Computed values

PBE gives a neutral manganese monovacancy (V_Mn) in MnSiO4 [Cmmm] (periodic cell with 36 atoms) an average nearest-neighbor outward relaxation at the defect site of 0.085 Å and a maximum host-atom displacement Δr_max of 0.167 Å.

PBE+U gives an ordered ZnSe0.5S0.5(100) slab [Pmn21] (3.9 Å thick film) a theoretical Eg (direct) of 3.144 eV.

PBE gives a C54 TiSi2(010) slab (10.2 Å thick film) an electron work function of 4.62 eV. In experiments on TiSi2 (Fddd), the work function is 4.1 eV.

PBE0 gives Al2InNP2 [Pm] a theoretical band gap Eg of 1.67 eV.

PBE0@PBE predicts that an ordered Mg0.5Cd0.5S(11-20) slab [P3m1] (6.1 Å thick film) has an electron affinity of 2.98 eV.

r2SCAN predicts that a SnO2(0001) slab [P3221] (12.5 Å thick film) has an ionization potential of 7.58 eV. Experimentally, SnO2 (rutile, P42/mnm) has an ionisation energy of 8.5 eV.

PBEsol predicts that a (11-20) thin film of ordered Cd0.5Hg0.5S (roughly 8 Å in thickness, outermost S sites occupied by Se) has a nearest-neighbor distance averaged over all atoms of 2.526 Å, a thickness t measured between outermost atomic centres of 6.977 Å and a nearest-neighbour separation between a substitutional atom and the host film of 2.557 Å.

PBE gives Pt10Cd2AsP [I4/mmm] a theoretical band gap Eg of 0.00 eV.

RPBE predicts that a neutral barium monovacancy (V_Ba) in BaTiO3 [Pm] (periodic cell with 30 atoms) (remark: doubtful: the moment doesn't fit the electron count, so bands are partly filled on this k-mesh) has a total magnetization of the cell of 1.55 μ_B and a largest on-site spin moment of 0.201 μ_B.

PBE gives the (10-11) surface of hcp Rh [P63/mmc] (10.3 Å film) (remark: doubtful: it includes the strain energy of another functional's geometry) a surface energy σ of 2.08 J m-2.

LDA gives a MnP(100) slab [Pnma] (10.4 Å thick film) (remark: doubtful) a nearest-neighbor distance averaged over all atoms of 2.221 Å, a z_max − z_min of the slab's atomic positions of 9.576 Å and a minimum interatomic distance of 2.196 Å.

PBE gives a Pt3Se4Te2(100) slab [C2/m] (6.7 Å thick film) a theoretical band gap Eg of 0.00 eV.

PBE predicts that an In3P2Sb(010) slab [Imm2] (13.1 Å thick film) has a surface energy σ of 0.57 J m-2.

PW91 predicts that A15 Cr3Si has a near-Fermi-level density of states (DOS, window half-width ≈ 0.4 eV) of 0.717 states/eV per atom.

PBE+D3(BJ) predicts that a nanosheet of InGaSeTe [R3m] (1L nanosheet) has a cleavage energy Ecl of 0.31 J m-2.

MACE-MPA-0 (machine-learned potential) gives IrPd3 [Pm-3m] a polycrystalline shear modulus in the Voigt-Reuss-Hill approximation of 78.61 GPa, a VRH Young's modulus of 208.9 GPa, a maximum phonon frequency at Γ (simulation cell) of 199.7 1/cm, an enthalpy of mixing ΔH_mix with respect to pure Fm-3m palladium and Fm-3m iridium of 150.3 meV atom⁻¹, a Hill-averaged Poisson ratio of 0.328 and a polycrystalline longitudinal sound velocity of 4.654 km/s.